DFT results

According to DFT-HSE06, La2Hf2O7 pyrochlore has a calculated minimum vertical gap between the valence and conduction bands of 5.95 eV, a ρ_calc of 7.95 g/cm³ and a decomposition energy (negative if stable) of -66 meV/atom. Experiment gives it a density of 7.84 g/cm³ (pyrochlore). At the a Pourbaix diagram (r2SCAN+D4, with tabulated energies of ions and oxides) level, Y2C electride (R-3m, no. 166) (pH: 7) shows a Pourbaix decomposition energy at pH 7 and 0 V of 3.89 eV per atom, a fraction of atoms, not counting oxygen and hydrogen, that pass into solution or the gas phase at pH 7 and a potential of 0 V of 100 % and a volume ratio of oxygen-containing solid products to the parent phase at pH 7 and 0 V of 0.0. At the DFT-r2SCAN level, rubidium bismuth oxide (RbBiO2) (C2/c, no. 15) shows a calculated minimum vertical gap between the valence and conduction bands of 2.44 eV. At the DFT-r2SCAN level, GdZn intermetallic (Pm-3m, no. 221) shows a net magnetization of 3.87 μB per atom. As measured, it has a net moment of 3.68 μB/atom (at 5 K, from magnetisation curves, on a polycrystal). At the HSE06 with spin-orbit coupling where it matters, over all directions level, strontium zinc molybdenum oxide (Sr2ZnMoO6) (I4/m, no. 87) shows a m_e* of 1.78 m₀. At the DD-r2SCANH with spin-orbit coupling level, calcium yttrium niobium oxide (Ca2YNbO6) (P21/c, no. 14) shows an energy by which the lowest direct gap exceeds the band gap with the DD-r2SCANH functional of 0.07 eV. At the DFT-r2SCAN level, Nd5Se4 (R-3m) shows a G of 23 GPa and a Young's modulus of 63 GPa. According to DFT-r2SCAN, a (10-13) slab of Mn2Ru3Ga4 intermetallic (P-3m1, no. 164) has a surface energy of 1.38 J/m². At the r2SCAN+rVV10 level, a (001) slab of calcium yttrium oxide (CaY2O2) (I4/mmm, no. 139) shows a surface energy of 0.77 J/m². At the DFT-HSE06 level, montroydite (HgO) (Pnma) shows a calculated band gap E_g of 2.42 eV. Measurements on HgO (Pnma) find a band gap of 2.19 eV (photoconductivity). According to a fit to the RPA's screening (on r2SCAN's bands), CaZnOS (P63mc, no. 186) has a range-separation parameter μ of 1.32 Å⁻¹. At the DFT-r2SCAN level, zirconium cobalt silicide (ZrCo5Si3) (P63/m, no. 176) shows a bulk modulus K of 211 GPa. According to DFT-r2SCAN, ErNb2Fe9 intermetallic (R-3m, no. 166) (remark: 4f levels left out) has a calculated band gap E_g of 0.00 eV. At the the study of a defect (r2SCAN, against HSE06's band edges) level, a sodium interstitial defect in MgAl2GeN4 (I-42m, no. 121) shows a formation energy of the defect with the Fermi level at mid-gap, under growth conditions that favour it of 4.88 eV and an interstitial formation energy at mid-gap (elemental reference) of 4.48 eV. According to r2SCAN+rVV10, Cd2Sn2SbP3 (C2, no. 5) has a ρ_calc of 5.16 g/cm³, a decomposition energy (negative if stable) of 25 meV/atom and a cohesion energy of 2.99 eV per atom. At the DFT-r2SCAN level, Ni2TiO4 (Cmmm) shows a largest atom-resolved magnetic moment of 1.58 Bohr magnetons, a magnetization of 0.00 T and a ferromagnetic stabilization energy relative to the lowest competing magnetic order of -151 meV per magnetic atom. At the r2SCAN+rVV10 level, orthorhombic TmCoO3 shows an E_f of -2.74 eV per atom. At the r2SCAN+rVV10 level, lithium tantalum oxide (Li2TaO3) (Immm, no. 71) shows an E_f of -2.61 eV per atom. According to DFT-r2SCAN, Be2Si2As3P (C2, no. 5) has an average volume per atom of 18.4 Å³ per atom. At the the study of adsorption in BEEF-vdW (on RPBE's structures) level, Cr(110) (Im-3m, no. 229) shows a BEEF-vdW ensemble spread of the H* binding energy of 0.08 eV, a BEEF-vdW ensemble spread of the N* binding energy of 0.34 eV and a BEEF-vdW ensemble standard deviation of E_ads(H) − E_ads(N) of 0.27 eV. According to G0W0 from r2SCAN, before the exciton, post-perovskite CaPtO3 has a calculated G0W0 band gap without excitonic effects of 3.04 eV. At the DFT-r2SCAN level, a (331) slab of VW3 intermetallic (Fm-3m, no. 225) shows a surface energy of 3.68 J/m². According to DFT-r2SCAN, NiIr3B3 (R-3) has a calculated band gap E_g of 0.00 eV. According to r2SCAN+U, K2V3O8 (P-1) has an average volume per atom of 15.8 Å³ per atom. According to DFT-r2SCAN, scandium hafnium oxide (Sc4Hf3O12) (P-1, no. 2) has a ρ_calc of 6.83 g/cm³, a decomposition energy (negative if stable) of 15 meV/atom and a cohesion energy of 7.46 eV per atom. According to TASK, MgCdGe2P4 (I-4, no. 82) has a calculated TASK lowest direct band gap minus fundamental band gap of 0.21 eV. At the r2SCANh level, Sr24Sn3GeO32 (Pm-3m, no. 221) shows an average volume per atom of 17.1 Å³ per atom. According to DFT-HSE06, Cu16Zn7CrSn8Se24S8 (P1) has a calculated band gap E_g of 0.78 eV. At the DFT-r2SCAN level, tungsten iron carbide (W6Fe6C) (Fd-3m, no. 227) shows a bulk modulus K of 264 GPa. According to r2SCAN+U, Ca2FeTeO6 (P21/c, no. 14) has a bulk modulus K of 143 GPa. According to r2SCAN+rVV10, Mg2GeO4 (Imma) has an average volume per atom of 10.2 Å³ per atom. Experimentally, Mg2GeO4 (Fd-3m) has a volume of 10.01 Å³/atom (diffraction). At the DFT-r2SCAN level, a neutral selenium vacancy defect in copper palladium selenide (CuPdSe2) (Pmna, no. 53) (Se-rich conditions) shows a formation enthalpy of 2.40 eV.